## Ga4AlInN6 (R3), +1% biaxial strain in the (11-20) plane
SevenNet-0 (machine-learned potential) results
average volume per atom: 12 Å^3/atom

## MnSnGe (#107), magnetic moments in a 90° spiral
DFT (PBEsol) results
remark: doubtful
energy relative to the solution from a ferromagnetic initial guess: 89.77 meV per Mn atom

## SbGaO2Se (#99), +1.5% (001) biaxial strain
MS2 results
remark: doubtful: the pseudopotential, basis or grid may have caused an error
average volume per atom: 17 Å^3/atom

## MgY2GaO (P4/mmm)
DFT (PBEsol) results
stiffness matrix element C33: 116.9 GPa
stiffness matrix element C44: 66.58 GPa
isotropic Poisson ratio (VRH): 0.247
aggregate compressional wave velocity V_P: 5.508 km s⁻¹
polycrystalline shear wave velocity: 3.193 km s⁻¹
Debye temperature (elastic): 398.2 K

## tantalum pentoxide (#139)
DFT (PBEsol) results
calculated smallest valence-to-conduction band gap at the same k-point: 1.699 eV
observed: Ta2O5 (Amm2): band gap 4.0 eV (powder, diffuse reflectance)

## CoPtAl2 (#1)
SevenNet-l3i5 (machine-learned potential) results
polycrystalline shear wave velocity: 2.474 km s⁻¹
Debye temperature (elastic): 348.6 K

## Ta2In3 (#83)
DFT (PBEsol) results
stiffness matrix element C33: 174.0 GPa
stiffness matrix element C44: 63.43 GPa
isotropic Poisson ratio (VRH): 0.339
aggregate compressional wave velocity V_P: 3.958 km s⁻¹
polycrystalline shear wave velocity: 1.955 km s⁻¹
Debye temperature (elastic): 242.7 K

## strontium orthogermanate (#139)
DFT (PBEsol) results
average volume per atom: 13 Å^3/atom

## ZnInGaSe3Te (#1), ordered, space group P1, 67% unlike pairs
HSE06 hybrid DFT results
E_form: -0.7 eV per atom

## Ru2CoAl4 (#166)
MACE-MPA-0 (machine-learned potential) results
average volume per atom: 14 Å^3/atom

## CrPb2 (#180)
LAK results
remark: doubtful: it includes the strain energy of another functional's geometry
E_form: 0.4 eV per atom

## ordered LuSe0.8S0.2 (#139), -2% (001) biaxial strain
r2SCAN meta-GGA results
lattice parameter a: 3.817 Å
c: 29.01 Å
density ρ: 9.611 g cm⁻³
avg. NN distance r_NN: 2.691 Å
min. Lu–1NN distance: 2.560 Å
distance from Lu to its farthest first-shell neighbor: 3.192 Å